Calculations on thortveitite-type Cd2As2O7 [C2/m] (start: r²SCAN) with G0W0 from r²SCAN yield a min. Eg^dir (G0W0, r2SCAN start) of 4.95 eV and a G₀W₀/r²SCAN gap difference Eg(direct) − Eg(fundamental) of 0.48 eV. With G0W0 from r²SCAN, we obtain for BaGe₂P₂ [P4₂mc] (start: r²SCAN) a min. Eg^dir (G0W0, r2SCAN start) of 1.38 eV and a G₀W₀/r²SCAN gap difference Eg(direct) − Eg(fundamental) of 0.06 eV. With G0W0 from r²SCAN, we obtain for BaTiN2 [P4/nmm] (start: r²SCAN) a min. Eg^dir (G0W0, r2SCAN start) of 2.04 eV and a G₀W₀/r²SCAN gap difference Eg(direct) − Eg(fundamental) of 0.17 eV. Calculations on In2Si2O7 [C2/m] (start: r²SCAN) with G0W0 from r²SCAN yield a min. Eg^dir (G0W0, r2SCAN start) of 5.77 eV and a G₀W₀/r²SCAN gap difference Eg(direct) − Eg(fundamental) of 0.07 eV. Calculations on CsZnI₃ [Cmc2₁] (start: r²SCAN) with G0W0 from r²SCAN yield a min. Eg^dir (G0W0, r2SCAN start) of 5.11 eV and a G₀W₀/r²SCAN gap difference Eg(direct) − Eg(fundamental) of 0.00 eV. Calculations on K₂PdO₂ [Immm] (start: r²SCAN) with G0W0 from r²SCAN yield a min. Eg^dir (G0W0, r2SCAN start) of 3.91 eV and a G₀W₀/r²SCAN gap difference Eg(direct) − Eg(fundamental) of 0.22 eV. With G0W0 from r²SCAN, we obtain for HfH₂Te [R3m] (start: r²SCAN) a min. Eg^dir (G0W0, r2SCAN start) of 1.44 eV and a G₀W₀/r²SCAN gap difference Eg(direct) − Eg(fundamental) of 0.47 eV. As measured, BaSnO3 (Pm-3m) has a smallest direct gap of 3.57 eV (cubic perovskite, single crystal, 300 K, STEM-EELS). Calculations on cubic BaSnO3 [Pm-3m] (start: r²SCAN) with G0W0 from r²SCAN yield a min. Eg^dir (G0W0, r2SCAN start) of 3.43 eV and a G₀W₀/r²SCAN gap difference Eg(direct) − Eg(fundamental) of 0.46 eV.